DFT results

With DFT-PBEsol, we obtain for ZrRuZn in P-62m (remark: without LO-TO splitting) a highest Γ-point phonon frequency of 229 1/cm.

With DFT-r2SCAN, we obtain for zinc-blende ZnS in F-43m, No. 216 (+1% (111) biaxial strain, out-of-plane dimension fixed) a strain energy per atom of 2.060 meV atom⁻¹ and an average in-plane stress (tensile positive) of 1.816 GPa.

Calculations on HgBaSe2 in Amm2, No. 38 with DFT-PBEsol (remark: doubtful) yield a mean electronic dielectric constant ε∞ of 8.310 and a n_avg (long-wavelength limit, mean over directions) of 2.883.

With DFT (LDA), we obtain for InBa3O in Pm-3m, No. 221 a cell volume per atom of 30.8 Å^3/atom.

Calculations on Mo3TaTi2 in P2/m, No. 10 with DFT (LDA) yield an electronic density of states near the Fermi level (within about 0.2 eV) of 1.141 states/eV per atom.

With DFT-r2SCAN, we obtain for Ga2InN3 in Imm2, No. 44 a formation enthalpy of -0.43 eV/atom.

Calculations on AuS2Cl in C222_1, No. 20 with PET-OMat-S+D3(BJ) (machine-learned potential) yield a cell volume per atom of 24.4 Å^3/atom.

Calculations on AlAgPdHf in F-43m, No. 216 (under 20 GPa pressure) with DFT-r2SCAN (remark: without LO-TO splitting) yield a highest Γ-point phonon frequency of 282 1/cm.

With MACE-MPA-0 (machine-learned potential), we obtain for ordered ZnTe0.5Se0.5 in Cm, No. 8 (remark: doubtful: this method may have relaxed the cell to another structure than the given one) a cell volume per atom of 31.0 Å^3/atom.

With DFT-r2SCAN, we obtain for Al2S2Se in Cc, No. 9 (keeping the Ga2S2Se lattice) a calculated Eg^dir of 3.424 eV.

Calculations on AgAuBr2Cl2 in P-1 (-4.5% biaxial strain in the (001) plane, other dimensions held) with r²SCAN+D3(BJ) yield a strain energy per atom of 16.09 meV atom⁻¹ and an average in-plane stress (tensile positive) of -2.600 GPa.

Calculations on Ag3Ga in Pm-3m with DFT (LDA) (remark: without LO-TO splitting) yield a highest Γ-point phonon frequency of 178 1/cm.

Calculations on Al3Ga2As3Sb2 in Imm2, No. 44 (+1.5% biaxial strain parallel to (001)) with DFT-r2SCAN yield a strain energy per atom of 3.627 meV atom⁻¹ and an average in-plane stress (tensile positive) of 1.503 GPa.

With DFT-PBEsol, we obtain for Hf2Si in P6_3/mmc, No. 194 a 300 K lattice-scattering resistivity in the basal plane of 53.52 μΩ-cm, a phonon-limited resistivity along the c axis at 300 K of 20.55 μΩ-cm, a λep of 0.216 and an electron mean free path at 300 K of 9.213 nm.

Calculations on hexagonal perovskite NiBaO3 (-1.5% biaxial strain parallel to (10-10)) with DFT-PBEsol yield a cell volume per atom of 12.6 Å^3/atom. When unstrained NiBaO3 (P63/mmc) is measured, the volume is 13.20 Å³/atom (diffraction).

Calculations on PbZn2O4 in Cmmm, No. 65 with MACE-MPA-0 (machine-learned potential) yield a cell volume per atom of 13.1 Å^3/atom.

With MS1, we obtain for Al4InSb3As2 in I-4m2, No. 119 a harmonic mean of the directional hole effective masses of 0.203 m_0.

Calculations on PdF4 in Fdd2, No. 43 (+0.8% biaxial strain parallel to (001)) with HISS yield a calculated bandgap energy of 3.96 eV.

Calculations on BiGaO4 in Cmmm, No. 65 with HISS (remark: doubtful) yield a lowest optical-branch frequency at the BZ center (negative for an imaginary mode) of 135.8 1/cm.

With PET-OMat-S (machine-learned potential), we obtain for InCu6Sb in P-6m2, No. 187 a lowest optical-branch frequency at the BZ center (negative for an imaginary mode) of 87.76 1/cm.

Calculations on CsPSO2 in Immm, No. 71 with DFT-PBEsol yield a mean electronic dielectric constant ε∞ of 2.634 and a n_avg (long-wavelength limit, mean over directions) of 1.623.

With DD-r²SCANH, we obtain for ZrSSe in P2_1/m, No. 11 (-1.5% biaxial strain parallel to (100)) a calculated Eg^dir of 1.444 eV.

With LDA (VWN)+SOC, we obtain for Y2NiGa in P4/mmm a calculated bandgap energy of 0.00 eV.

Calculations on MgSr2SbAs in Cmc2_1, No. 36 with PET-OMat-S (machine-learned potential) yield a S-wave velocity of the polycrystalline material of 2.334 km s⁻¹ and a θD from the mean sound velocity of 242.7 K.

Calculations on K3RbN4F2 in Cm, No. 8 with DFT-PBEsol yield a cell volume per atom of 18.8 Å^3/atom.

Calculations on NiCu2Ba in R3m, No. 160 with DFT-PBEsol yield an electronic density of states near the Fermi level (within about 0.2 eV) of 0.559 states/eV per atom, a Fermi-surface average of vF of 4.747 10⁵ m/s, an arithmetic mean of the Voigt and Reuss shear moduli of 24.88 GPa, an aggregate Young's modulus Y (VRH) of 66.18 GPa, a single-crystal elastic constant C11 of 150.2 GPa and a single-crystal elastic constant C12 of 56.42 GPa.

Calculations on AgCuIn2Te4 in I-4 with MS2 yield a calculated Eg^dir of 0.254 eV.

With DFT (LDA), we obtain for ordered PbSi0.5Ge1.5 in P3m1, No. 156 a cell volume per atom of 26.2 Å^3/atom.

With DFT-HSE06, we obtain for ScKO2 in P4/nmm, No. 129 a calculated Eg^dir of 5.174 eV.

With GW (G0W0 from HSE06), we obtain for WPtBaO6 in P312, No. 149 a calculated Eg^dir of 3.917 eV.

Calculations on GaInAg2Se4 in I-4, No. 82 with RS-DDH+SOC yield a calculated Eg^dir of 0.984 eV. As measured, AgGa0.5In0.5Se2 (alloy, I-42d) has a band gap of 1.4 eV (optical transmission edge).

Calculations on Na4H2O2BrCl in Pm, No. 6 (-3% uniaxial deformation along [010], cell otherwise fixed) with CAM-B3LYP yield a calculated Eg^dir of 7.649 eV, a strain energy per atom of 3.469 meV atom⁻¹ and a uniaxial stress (tension positive) of -2.389 GPa.